First-principles data

GGA-PBEsol run on tetragonal Y4N3 (I4/mmm) finished: mean atomic volume = 16.5 Å3/atom
PET-OMat-S (machine-learned potential) run on orthorhombic MoP2 (Cmc2_1), -0.5% uniaxial strain along [100] finished: mean atomic volume = 14.7 Å3/atom
rev-vdW-DF2 run on orthorhombic SnIn2TeO8 (Cmmm), at 4 GPa finished: mean atomic volume = 12.4 Å3/atom
r2SCAN meta-GGA run on orthorhombic ScSi (Pnma) finished: mean atomic volume = 18.1 Å3/atom
HSE06 hybrid DFT run on orthorhombic Sn3TiO8 (Immm) finished: mean atomic volume = 11.6 Å3/atom
r2SCAN+rVV10 run on monoclinic AgKRbAs (P2_1/m) finished: mean atomic volume = 30.5 Å3/atom
r2SCAN+D3(BJ) run on trigonal SnZr2S2Se4 (P3m1), +2.4% uniaxial strain along [11-20] finished: mean atomic volume = 25.1 Å3/atom
r2SCAN meta-GGA run on monoclinic Y2Ge2O7 (C2/m) finished: mean atomic volume = 14.1 Å3/atom [expt.: Y2Ge2O7 (P43212): volume 13.01 Å³/atom (295 K, diffraction)]
r2SCAN+D3(BJ) run on tetragonal Nb3Te2 (I4/mmm) finished: mean atomic volume = 22.3 Å3/atom
GGA-PBEsol run on monoclinic TiZr2O (C2/c) finished: mean atomic volume = 16.1 Å3/atom
r2SCAN meta-GGA run on wurtzite BeS (P6_3mc) finished: mean atomic volume = 14.5 Å3/atom
OFR2 run on tetragonal CuSrGe3 (I4mm) finished: mean atomic volume = 19.5 Å3/atom
r2SCAN meta-GGA run on monoclinic SnO2 (C2/m) finished: mean atomic volume = 14.0 Å3/atom [expt.: SnO2 (P42/mnm): volume 11.91 Å³/atom (diffraction)]
HSE06 hybrid DFT run on rhombohedral Cu3PdNi2P6 (R-3) finished: mean atomic volume = 14.0 Å3/atom
HSE06 hybrid DFT run on Pb3CdS4 (Pmmm) finished: mean atomic volume = 25.0 Å3/atom
HSE06 hybrid DFT run on tetragonal Co2IrGeSi2 (P4mm) finished: mean atomic volume = 11.7 Å3/atom
r2SCAN+rVV10 run on hexagonal WMo3Te8 (P-6m2) finished: mean atomic volume = 28.3 Å3/atom
HSE06 hybrid DFT run on LiSi2Sb3 (Imm2) finished: mean atomic volume = 27.6 Å3/atom
r2SCAN meta-GGA run on orthorhombic Sn2Pb2SSe3 (Pmm2) finished: mean atomic volume = 28.0 Å3/atom
PET-MAD-S 1.6 (machine-learned potential) run on trigonal Ga6PAs2Sb3 (P3m1) finished: mean atomic volume = 25.4 Å3/atom
SevenNet-l3i5 (machine-learned potential) run on Nb6C2ON3 (Cm), -1.2% biaxial strain in the (001) plane finished: mean atomic volume = 11.8 Å3/atom
N12 run on orthorhombic Al2InZnSr (Imm2) finished: mean atomic volume = 21.7 Å3/atom
HSE06 hybrid DFT run on tetragonal HgRb2F5 (P4/mmm) finished: mean atomic volume = 21.8 Å3/atom
r2SCAN+SOC run on trigonal CuNb2CS2 (P3m1), -1.5% biaxial strain in the (11-20) plane finished: mean atomic volume = 14.4 Å3/atom